C₁₄H₁₄CdCl₂N₂O (P1̄, #2) / r²SCAN+rVV10 / E_form: -0.19 eV atom⁻¹
Cu2 F6 Ni1 (C2/c, #15) / r²SCAN+U / E_form: -1.93 eV atom⁻¹
F3 Pb1 Tl1 (R3c, #161) / r2SCAN meta-GGA / E_form: -2.26 eV atom⁻¹
Nb2 Rh5 Ta1 (Pbam, #55) / r2SCAN meta-GGA / E_form: -0.51 eV atom⁻¹
Ba1 S3 Sr1 Zn1 (Pnma, #62) / r²SCAN+rVV10 / E_form: -1.96 eV atom⁻¹
In4 Mn1 Se8 Zn1 (P4̄, #81) / r²SCAN+rVV10 / E_form: -0.74 eV atom⁻¹
Al1 Fe5 (Cmmm, #65) / r2SCAN meta-GGA / E_form: -0.10 eV atom⁻¹
Cu4 Sc1 Y1 (F4̄3m, #216) / r2SCAN meta-GGA / E_form: -0.17 eV atom⁻¹
Mg1 Pt1 (P4/mmm, #123) / r2SCAN meta-GGA / E_form: -0.89 eV atom⁻¹; vs experiment: Mg1 Pt1 (P213): formation enthalpy = -157 kJ/mol (give or take 0.022, at 298 K, by solution calorimetry)
Ge4 Rh6 Sc1 (P6̄m2, #187) / r2SCAN meta-GGA / E_form: -0.71 eV atom⁻¹
Cs4 Np3 O10 (I4/mmm, #139) / r²SCAN+U / E_form: -2.76 eV atom⁻¹
Cu3FeSe4 (P-43m) / r2SCAN meta-GGA / E_form: -0.29 eV atom⁻¹
Hf4 Ir1 Pt3 (Pmm2, #25) / r2SCAN meta-GGA / E_form: -1.17 eV atom⁻¹
N2 S1 Y4 Zn1 (P6̄m2, #187) / r2SCAN meta-GGA / E_form: -1.54 eV atom⁻¹
Cu1 Pd1 Sn1 Ti1 (F4̄3m, #216) / r2SCAN meta-GGA / E_form: -0.36 eV atom⁻¹
H1 Np1 Rh3 (Pm3̄m, #221) / r2SCAN meta-GGA / E_form: -0.50 eV atom⁻¹
Pt1 V11 (Immm, #71) / r2SCAN meta-GGA / E_form: -0.19 eV atom⁻¹
Sn13 Sr3 (Amm2, #38) / r2SCAN meta-GGA / E_form: -0.22 eV atom⁻¹
Au2 Ca1 Pd1 (P4/mmm, #123) / r2SCAN meta-GGA / E_form: -0.62 eV atom⁻¹
O1 Sc3 (P6₃22, #182) / r2SCAN meta-GGA / E_form: -1.57 eV atom⁻¹
Ag4 Ca3 Ga4 (Immm, #71) / r2SCAN meta-GGA / E_form: -0.36 eV atom⁻¹
C₁₂H₁₃NO₈ (P1̄, #2) / r²SCAN+rVV10 / E_form: -0.58 eV atom⁻¹
Fr2MnFe(CN)6 (Fm-3m) / r2SCAN meta-GGA / E_form: -0.27 eV atom⁻¹
Ba1 O4 Pu1 (Pbcm, #57) / r2SCAN meta-GGA / E_form: -3.02 eV atom⁻¹